DFT results

Formula & Space group & Case & experimental value & Functional & Result \\
\hline
rock-salt lanthanum monotelluride & Fm-3m & - & bulk modulus 60.6 GPa & DFT-PBEsol & bulk modulus 62 GPa \\
RbNi$_{2}$GaO$_{6}$ & C2/m & temperature: 300 & - & r2SCAN+U & lattice thermal conductivity along c at 300 K by the Boltzmann equation in r2SCAN+U 2.68 W/(m K) \\
ZrBe$_{2}$ & P6/mmm & - & density 4.429 g/cm³ (X-ray density) & DFT-r2SCAN & density 4.43 g/cm³; energy above competing phases 23 meV/atom; cohesive energy 4.62 eV/atom; states at Fermi level 0.56 per eV per atom \\
Sr$_{2}$Pt$_{2}$Au & Immm & - & - & isotropic Eliashberg theory in r2SCAN & superconducting temperature by isotropic Eliashberg theory in r2SCAN 0.0 K \\
Sc$_{2}$GaS$_{4}$(0001) & R-3m & - & - & DFT-r2SCAN & surface energy 0.46 J/m2 \\
diindium pentatelluride(I) & - & - & - & HSE06, on the structure from r2SCAN+rVV10 & electronic permittivity in HSE06 11.28 \\
CsAg$_{4}$InSnAs$_{4}$Se$_{12}$ & I-4 & - & - & r2SCAN+rVV10 & energy above competing phases 18 meV/atom \\
orthorhombic cadmium metastannate & - & - & - & DFT-r2SCAN & shear modulus 83 GPa; Young's modulus 216 GPa \\
MgIn$_{2}$SnN$_{4}$ & Pmn2$_{1}$ & gap: HSE06, wavelength: 193, period: 100, width: 30, height: 150 & - & r2SCAN with the gap of HSE06, with independent particles & film's refractive index n at 193 nm 2.24; film's extinction coefficient k at 193 nm 1.15 \\
tetrarooseveltite (bismuth arsenate) & - & temperature: 900, bands: hse06, carriers: electrons, doping: 19 & - & strained cells' stresses (r2SCAN) & longitudinal modulus, as AMSET was given it 200 GPa \\
Ge$_{3}$Se$_{2}$ & P-3m1 & - & - & DFT-HSE06 & volume 25.1 Å³/atom \\
Nb$_{2}$Ru$_{6}$B & Fm-3m & - & - & DFT-r2SCAN & formation energy -0.32 eV/atom \\
ordered W$_{0.5}$Mo$_{0.5}$TeSe & P-6m2 & carriers: holes & - & PBEsol, with the gap widened to HSE06's & electronic permittivity with the gap widened to HSE06's 14.6; static permittivity with the gap widened to HSE06's 15.5 \\
Hf3TiO8 & P-43m & - & - & PBEsol, of the electrons alone, at long wavelengths & refractive index 2.357; birefringence 0.000 \\
Mg$_{2}$SbN & Cmcm & - & - & DFT-r2SCAN & root-mean-square Fermi velocity 7.62 10⁵ m/s; plasma frequency along a 7.52 eV; plasma frequency along b 1.32 eV; plasma frequency along c 4.44 eV \\
chrysoberyl-type beryllium chromite & - & - & - & r2SCAN+U & shear modulus 127 GPa; Young's modulus 321 GPa \\
AgAlGeSe$_{4}$ & I-4 & - & - & r2SCAN+rVV10 & lattice thermal conductivity along a at 300 K by the Boltzmann equation in r2SCAN 2.19 W/(m K); lattice thermal conductivity along b at 300 K by the Boltzmann equation in r2SCAN 2.19 W/(m K); lattice thermal conductivity along c at 300 K by the Boltzmann equation in r2SCAN 2.22 W/(m K); free path beyond which half of the heat is carried at 300 K by the Boltzmann equation in r2SCAN 56.8 nm; mean lattice thermal conductivity with one isotope of each element at 300 K by the Boltzmann equation in r2SCAN 2.22 W/(m K); share of the heat-carrying phonons' scattering that is by four-phonon collisions at 300 K by the Boltzmann equation in r2SCAN 14.9 % \\
HfTaN & P4/nmm & - & - & DFT-r2SCAN & volume 14.1 Å³/atom \\
MgPo (magnesium polonide) & P6$_{3}$/mmc & temperature: 900, bands: hse06, carriers: electrons, doping: 19 & - & strained cells' levels (r2SCAN, without spin-orbit coupling) & electrons' deformation potential 1.3 eV \\
V2O4F & Cm & - & - & r2SCAN+U+rVV10 & formation energy -2.41 eV/atom \\
HgS (mercury sulfide) & C2/c & temperature: 300 & - & r2SCAN+rVV10 & lattice thermal conductivity in its best direction at 300 K by the Boltzmann equation in r2SCAN 1.54 W/(m K); mean lattice thermal conductivity with one isotope of each element at 300 K by the Boltzmann equation in r2SCAN 1.11 W/(m K); share of the heat-carrying phonons' scattering that is by four-phonon collisions at 300 K by the Boltzmann equation in r2SCAN 21.6 %; free path beyond which half of the heat is carried at 300 K by the Boltzmann equation in r2SCAN 10.7 nm; lattice thermal conductivity along a at 300 K by the Boltzmann equation in r2SCAN 1.15 W/(m K); lattice thermal conductivity along b at 300 K by the Boltzmann equation in r2SCAN 0.80 W/(m K) \\
LiNdO$_{2}$ & P2$_{1}$/c & temperature: 300 & - & Boltzmann equation in r2SCAN+rVV10 & mean width of the phonons, as a share of their frequency, at 300 K by the Boltzmann equation in r2SCAN 9.10 % \\
Ti$_{3}$O$_{3}$N$_{2}$ & Cmcm & - & - & DFT-HSE06 & calculated band gap 2.78 eV \\
Ca$_{3}$Hf$_{5}$N$_{8}$ & R-3m & - & - & DFT-r2SCAN & width of the clear window above the lowest plasmon 0.97 eV; width of the hyperbolic range of photon energy 0.00 eV; chroma C* 29; lightness L* 33; redness a* 4; yellowness b* -29 \\